Formula; Space group; System; Functional; Remark; Result; observed
Hf₂CSi; P6₃/mmc; -; GGA-PBEsol; -; "elastic constant C33 310.1 GPa; elastic constant C44 136.6 GPa; Poisson's ratio (Hill average) 0.232; longitudinal speed of sound in a polycrystal 5.459 km/s; transverse speed of sound in a polycrystal 3.226 km/s; elastic Debye temperature 430.1 K"; -
ScSnIO₆; P312; -; MACE-MPA-0 (machine-learned potential); -; "elastic constant C44 25.92 GPa; Poisson's ratio (Hill average) 0.330; longitudinal speed of sound in a polycrystal 4.925 km/s; transverse speed of sound in a polycrystal 2.483 km/s; elastic Debye temperature 337.2 K"; -
sodium yttrium indium bromide NaYIn₂Br₆; R3; sheared by +3.6% between the [0001] and [112̄0] axes; HSE; -; calculated band gap 4.3 eV; -
Zn2AsBr; I-42d; -; r²SCAN+D3(BJ); -; "mean electronic relative permittivity 6.373; long-wavelength refractive index (mean over directions) 2.524"; -
V₃MoW intermetallic; Cmcm; -; optB88-vdW; -; calculated band gap 0.0 eV; -
Hg₂Zn₄S₃Se₃; P3m1; -; SevenNet-0 (machine-learned potential); -; lowest optical phonon at the zone centre (negative if imaginary) 21.51 cm⁻¹; -
hafnium nickel germanide HfNiGe; P6₃mc; -; r²SCAN; -; "density of states within about 0.2 eV of the Fermi level 0.227 states/eV per atom; Drude plasma energy (mean over directions) 1.729 eV; Drude plasma energy (in the basal plane) 1.937 eV; Drude plasma energy (along c) 1.211 eV; resistivity times mean free path, ρλ (mean over directions) 60.19 10⁻¹⁶ Ω m²; resistivity times mean free path, ρλ (in the basal plane) 55.50 10⁻¹⁶ Ω m²"; -
GeTe3; P4/mmm; -; SevenNet-0 (machine-learned potential); -; volume 30 Å³ per atom; -
Ta₄WMo intermetallic; P4/mmm; -; HSE; -; energy of formation -0.1 eV per atom; -
lithium barium antimonide Li₄BaSb₂; R3̄m; -; PET-MAD-S 1.6 (machine-learned potential); -; bulk modulus 29 GPa; -
Zr₂SnS₅Se; P3m1; -; r²SCAN+D3(BJ); -; hole mass (harmonic mean over directions) 0.344 m_e; -
CaGeTe₂; R3̄m; at p = 2 GPa; GGA-PBEsol; -; static permittivity 35; -
V₃PtS₃Se₅; P3m1; same cell size and shape as Sn₃PtS₃Se₅; r²SCAN; -; calculated band gap 0.0 eV; -
CoNi₃ intermetallic; R3̄m; biaxial ε∥ = +0.8%, (0001) plane; r²SCAN+rVV10; -; volume 11 Å³ per atom; -
AuCu₃ intermetallic; I4/mmm; -; HSE; -; "density of states within about 0.2 eV of the Fermi level 0.221 states/eV per atom; mean Fermi velocity 13.27 10⁵ m/s"; -
ZnCd₄SeTe₄; Imm2; -; AM05; -; energy of formation -0.3 eV per atom; -
indium bismuth oxide InBiO₄; Cmmm; biaxial ε∥ = +1.5%, (001) plane; SevenNet-l3i5 (machine-learned potential); -; volume 14 Å³ per atom; -
cesium copper carbide CsCuC₂; P4₂/mmc; ε_[110] = +0.75%, uniaxial; r²SCAN; without LO-TO splitting; top optical phonon 1983 cm⁻¹; unstrained CsCuC2 (P42/mmc): highest zone-centre phonon 1945 cm⁻¹ (powder, Raman)
Hf2TiMnAl3; P6mm; -1% uniaxial strain along [11-20]; GGA-PBEsol; -; lowest optical phonon at the zone centre (negative if imaginary) 116.2 cm⁻¹; -
FeSbS; Pmn21; -; r²SCAN; doubtful; volume 17 Å³ per atom; FeSbS (P21/c): volume 16.59 Å³/atom (diffraction)
indium cobalt nickel antimonide In₂CoNiSb₂; R3m; biaxial ε∥ = -0.5%, (101̄0) plane; GGA-PBEsol; -; volume 19 Å³ per atom; -
Ba₃Ca₃BiSb₂H₃; R32; -; r²SCAN; -; energy of formation -1.0 eV per atom; -
NbGa intermetallic; Cmcm; -; PET-OMat-S (machine-learned potential); -; energy of formation -0.3 eV per atom; -
Sr₄PbTeSe₄; I4/m; -; r²SCAN; -; "density 5.207 g/cm³; mean distance to the nearest neighbour 3.105 Å; lattice constant a 10.04 Å; lattice constant c 6.332 Å; mean distance from Se to its 6 nearest neighbours 3.156 Å; mean distance from Te to its 6 nearest neighbours 3.245 Å"; -
calcium cadmium zinc sulfide CaCdZn₂S₄; Amm2; ε_[100] = -1.5%, uniaxial; r²SCAN; -; "lattice constant a 3.943 Å; lattice constant b 7.971 Å; lattice constant c 11.90 Å; density 3.654 g/cm³; mean distance to the nearest neighbour 2.412 Å; shortest distance from Zn to its first shell of neighbours 2.331 Å"; -
tin germanide SnGe₄; Imma; -; r²SCAN; -; lowest optical phonon at the zone centre (negative if imaginary) 51.20 cm⁻¹; -
Mg4CuSi; I422; -; HSE; without LO-TO splitting; top optical phonon 298 cm⁻¹; -
Sc₂RuPt intermetallic; P4/mmm; -; DFT-LDA; -; calculated band gap 0.0 eV; -
CO₂; P4₂/mnm; at p = 2 GPa; r²SCANh; -; calculated smallest direct gap 8.751 eV; -
B2 LuZn; Pm3̄m; -; DFT-LDA; -; volume 19 Å³ per atom; volume 21.27 Å³/atom (diffraction)
calcium silver phosphide CaAgP; P6₃/mmc; -; PBEsol+D3(BJ); -; volume 19 Å³ per atom; CaAgP (P-62m): volume 19.93 Å³/atom (diffraction)
yttrium bismuth oxide YBiO₄; C2/c; -; r²SCAN; -; energy of formation -2.2 eV per atom; -